Simulation summary

## NbZr₂HfN₄(112̄0) slab (R3m), 4.8 Å thick
r2SCAN results
average nearest-neighbour interatomic distance: 2.117 Å
film thickness t from the outermost nuclear positions: 3.166 Å
minimum atomic pair distance r_min: 1.969 Å

## BiSc₃S₆ (P2₁/m)
PET-MAD-S 1.6 (machine-learned potential) results
heat of formation: -1.75 eV atom⁻¹

## V₂OF₄ (C2/c)
r2SCAN+rVV10 results
remark: doubtful
directionally averaged hole effective mass (harmonic mean): 7.724 m_0

## SrSiO₃(010) slab (Pna2₁), 16.9 Å thick
LDA results
remark: doubtful: it includes the strain energy of another functional's geometry
surface energy γ: 0.75 J/m²

## VTiO₄ (P2₁2₁2₁)
PBEsol results
heat of formation: -2.76 eV atom⁻¹

## L21 GaCo₂Fe, Fe-site Nb (Nb_Fe), site fraction 1/8
r2SCAN results
remark: doubtful: the average over energy may be far from the value at the Fermi level itself, and can even change the other way
D(E) averaged from about 0.4 eV below to about 0.4 eV above E_F: 0.402 states/eV per atom
electron spin polarization in an energy window around E_F: -3.49 %

## Pt₄SSe₂Te₅ (P3m1), neutral missing Se atom (V_Se) (site 2 of 2), 36 atoms per supercell, pure elements as reference
SevenNet-0 (machine-learned potential) results
remark: doubtful: it includes the strain energy of another functional's geometry
E_f: 0.59 eV

## V₂CaO₆(010) slab (C2/c), 9.8 Å thick
HSE12 results
remark: doubtful: it includes the strain energy of another functional's geometry
surface energy γ: 0.47 J/m²

## ScAsTe, (010) surface slab, ≈8-Å-thick layer, indices in the ordered crystal's lattice basis
LDA results
work function Φ: 4.59 eV

## HgZn6Te7 (P1)
r2SCAN results
unit cell dimension a: 4.363 Å
b lattice parameter: 7.562 Å
lattice parameter c: 13.12 Å

## SrPdAgAs2 (P4/nmm), (100) surface, 6.6 Å film
vdW-DF results
calculated E_gap: 0.00 eV

## Rh₂PtS₄ (I4₁/amd), neutral Pt on the Rh site (Pt_Rh), 28-atom host supercell
HSE06 results
D(E) averaged from about 0.4 eV below to about 0.4 eV above E_F: 0.398 states/eV per atom

## Mg2Zn3S5 (I-4m2)
r2SCAN results
heat of formation: -1.25 eV atom⁻¹

## hexagonal close-packed Ti, substitutional La dopant (La_Ti), site fraction 1/36
optB88-vdW results
D(E) averaged from about 0.4 eV below to about 0.4 eV above E_F: 1.369 states/eV per atom

## BaMgAsH (P4/nmm)
PBEsol results
calculated E_gap: 1.12 eV

## Ru2AlSi (P4/mmm)
LDA results
D(E) averaged from about 0.4 eV below to about 0.4 eV above E_F: 0.456 states/eV per atom

## InAgSe₂ (R3̄m)
r2SCAN results
D(E) averaged from about 0.4 eV below to about 0.4 eV above E_F: 0.277 states/eV per atom

## CdZn7Te8 (P3m1)
PBEsol results
calculated maximum gap around the Fermi energy: 0.968 eV
calculated HOMO-LUMO gap: 0.968 eV

## CuCo₅(112̄0) slab (P6̄m2), 7.4 Å thick
HSE06 results
remark: doubtful: the run may have ended in a false, metastable or unconverged electronic or spin state
D(E) averaged from about 0.2 eV below to about 0.2 eV above E_F: 0.195 states/eV per atom
electron spin polarization in an energy window around E_F: 23.24 %
largest single-site spin moment (m_max): 2.208 μB

## V₂Sr₂O₇ (C2/m), vanadium-site Nb (Nb_V), site fraction 1/6
r2SCAN+rVV10 results
ΔE_sub: -0.45 eV

## NiZrGe(101̄0) slab (P6₃mc), 7.1 Å thick
HSE06 results
calculated E_gap: 0.00 eV

## Ti2NbCo (P4/mmm), (110) surface, 6.4 Å film
PBEsol results
D(E) averaged from about 0.2 eV below to about 0.2 eV above E_F: 1.402 states/eV per atom

## YAlSn2 (P4/mmm), neutral Sn vacancy, 32-atom cell
OFR2 results
D(E) averaged from about 0.4 eV below to about 0.4 eV above E_F: 0.473 states/eV per atom

## Nb₃S₄ (P6₃/m), Nb-site K (K_Nb), site fraction 1/12
r2SCAN results
ΔE_sub: 2.41 eV

## chalcopyrite CuAlS2 (I-42d), Ni substituting for Al, 1 in 8
PBEsol results
remark: doubtful: the moment doesn't fit the electron count, so bands are partly filled on this k-mesh
net spin magnetic moment per cell: 1.593 μB
largest single-site spin moment (m_max): 0.732 μB

## In₂La₆CO (Fm3̄m), In-site Zn (Zn_In), site fraction 1/8
MACE-MPA-0 (machine-learned potential) results
ΔE_sub: 1.10 eV

## MoCuO₄-III, Cu-site Al (Al_Cu), site fraction 1/4
r2SCAN+D3(BJ)-ATM results
remark: not the ground state
calculated maximum gap around the Fermi energy: 0.531 eV
calculated HOMO-LUMO gap: 0.000 eV

## Sb₂S₃ (P2₁/c), 2D slab, 4 layers thick
optPBE-vdW results
IP: 5.84 eV

## AlZn₄Au₃Ca₂ (P4̄m2), neutral missing Zn atom (V_Zn) (site 3 of 3), 30 atoms per supercell, pure elements as reference
PBEsol results
E_f: 0.76 eV

## rhombohedral CrCl₃, 2D slab, 2 layers thick
rev-vdW-DF2 results
largest single-site spin moment (m_max): 2.843 μB
magnetocrystalline anisotropy per atom (positive favours an easy axis over an easy plane): 0.006 meV per atom
areal magnetocrystalline anisotropy energy density of the film (easy axis positive): 0.053 mJ/m²
orbital part of the moment on the most strongly magnetic element: -0.021 μB

## Al₂Se₃ (I4₁md)
PET-MAD-S 1.6 (machine-learned potential) results
mean atomic volume: 27.9 Å3/atom
measured: Al2Se3 (Cc): volume = 24.63 Å³/atom (diffraction)

## Mg₂GeSe₄ (I4̄2m)
LAK results
remark: doubtful: it includes the strain energy of another functional's geometry
heat of formation: -0.92 eV atom⁻¹